Crystal; Symmetry; System; Theory; Remark; Result; measured
HfBaN2; I-42d; -; GGA-PBEsol; -; mean atomic volume 18.7 Å3/atom; -
La6As3PSe2; C2; -; r2SCAN+SOC; -; mean atomic volume 29.0 Å3/atom; -
GaNbO4; F-43m; -; HSE06; -; mean atomic volume 24.8 Å3/atom; GaNbO4 (C2): volume = 12.59 Å³/atom (diffraction)
calcite-type magnesium carbonate; -; -1.5% uniaxial deformation along [1-100]; ωB97X; -; computed bandgap energy 12.62 eV; -
InHgZnY3; I4/mmm; -; r²SCAN; -; "average DOS within approximately ±0.4 eV of the Fermi level 0.685 states/eV per atom; largest normal-mode wavenumber at the simulation cell's Brillouin-zone center 173.4 1/cm; ΔE_mix vs. P4/mmm Y3Zn2In and P4/mmm Y3Hg2In 9.801 meV/atom"; -
SrSi2 (strontium disilicide); P6_3mc; at the lattice parameters of BaSi2; r²SCAN; doubtful; electrical resistivity at 300 K 46.9 μΩ-cm; -
Sr2SbCl; R-3m; -; AM05; without LO-TO splitting; highest-frequency Γ mode without LO–TO splitting 143 1/cm; -
Ag2NaKC4N4; P2/m; under 6 GPa pressure; mTASK; -; computed bandgap energy 3.14 eV; -
RhMo2; Fd-3m; -; HSE06; without LO-TO splitting; highest-frequency Γ mode without LO–TO splitting 252 1/cm; -
ZnFeMn2; P4/mmm; -; TASK; -; magnetization M 2.31 μB/atom; -
Cu2AgAu3; P4/mmm; at the lattice parameters of Pd3AgCu2; HISS+SOC; -; average DOS within approximately ±0.2 eV of the Fermi level 0.221 states/eV per atom; -
ZrKCsF6; P312; -4.5% (10-10) biaxial strain, out-of-plane dimension fixed; GGA-PBEsol; -; "E(ε) − E(0) 11.29 meV/atom; average in-plane stress (σxx + σyy)/2 (tensile > 0) -1.921 GPa"; -
TaTiC2; P4mm; -; GGA-PBEsol; -; formation energy -0.86 eV per atom; -
Ag3Cs2H5; C2/m; -; GGA-PBEsol; -; computed bandgap energy 1.01 eV; -
ZrNiF6; Fm-3m; (001)-plane biaxial strain: -0.75%; GGA-PBEsol; -; "maximum atom-resolved spin moment 1.708 μB; E(ε) − E(0) 1.381 meV/atom; average in-plane stress (σxx + σyy)/2 (tensile > 0) -1.907 GPa"; -
VMoP2; P-3m1; -; MACE-MPA-0 (machine-learned potential); -; softest optical mode frequency at q = 0 (negative if unstable) 185.7 1/cm; -
SiSe2; C2221; -; r2SCAN-L; -; mean atomic volume 28.6 Å3/atom; SiSe2 (Ibam): volume = 28.28 Å³/atom (diffraction)
LaCaNO; R3m; -; GGA-PBEsol; doubtful; hole effective mass mh* harmonically averaged over directions 3.031 mₑ; -
Pd2In3; P-3m1; +2.4% uniaxial strain along [0001]; optB88-vdW; -; mean atomic volume 20.8 Å3/atom; -
NaCl-type gallium(II) telluride; -; -; LDA; -; mean atomic volume 24.4 Å3/atom; GaTe (C2/m): volume = 29.94 Å³/atom (diffraction)
Hg2NiRh; P4/mmm; -; MACE-MPA-0 (machine-learned potential); doubtful: it relaxed to a cell whose proportions differ from the given one's by over 8%; "C44 74.16 GPa; νH 0.390; isotropic aggregate VP 3.425 km s⁻¹; polycrystalline transverse sound velocity 1.453 km s⁻¹; elastic Debye temperature θD 191.2 K"; -
VAl2; Cmmm; -; r²SCAN; -; "mass density 4.040 g/cm³; average distance from each atom to its closest neighbor 2.627 Å; lattice parameter a 3.836 Å; lattice constant b 11.80 Å; cell parameter along the c axis 3.809 Å; average nearest-neighbor distance at the 12-coordinate V site 2.742 Å"; -
InMo2C; P-6m2; -; GGA-PBEsol; -; "basal-plane ρe-ph at 300 K 25.92 μΩ-cm; ρph(300 K) along c 58.94 μΩ-cm; EPC constant λ 0.587; mean free path of electrons at 300 K 3.815 nm"; -
GaZnZrHf; F222; -; GGA-PBEsol; -; mean atomic volume 17.7 Å3/atom; -
GaTlAg2SSe3; P1; -; HSE06; -; effective mass of electrons 0.09 mₑ; -
ordered BaSe0.75Te0.25; Pmmm; -; PET-MAD-S 1.6 (machine-learned potential); -; mean atomic volume 38.3 Å3/atom; -
beta-Ga2Se3; Cc; +1.6% biaxial strain in the (001) plane; HSE06; -; mean atomic volume 26.1 Å3/atom; unstrained Ga2Se3 (Cc): volume = 24.56 Å³/atom (diffraction)
In2Ga2As3Sb; P3m1; -1% biaxial strain in the (0001) plane; LDA; -; "E(ε) − E(0) 2.098 meV/atom; average in-plane stress (σxx + σyy)/2 (tensile > 0) -1.304 GPa"; -
AlSe (aluminum monoselenide); R-3m; -; PET-OMAD-S+D3(BJ) (machine-learned potential); without LO-TO splitting; highest-frequency Γ mode without LO–TO splitting 456 1/cm; -
Ga (gallium); Cmcm; under 6 GPa pressure; PET-OMat-S (machine-learned potential); "doubtful: it relaxed to a cell whose proportions differ from the given one's by over 8%; without LO-TO splitting"; highest-frequency Γ mode without LO–TO splitting 203 1/cm; Ga (Cmce) at ambient pressure: highest zone-centre phonon = 246 cm⁻¹ (Raman scattering)
NiIrLaCa; Amm2; -; r2SCAN+rVV10; -; computed bandgap energy 0.00 eV; -
VTa3CN3; P3m1; -; GGA-PBEsol; -; "C33 834.4 GPa; C44 201.7 GPa; νH 0.230; isotropic aggregate VP 6.975 km s⁻¹; polycrystalline transverse sound velocity 4.132 km s⁻¹; elastic Debye temperature θD 626.9 K"; -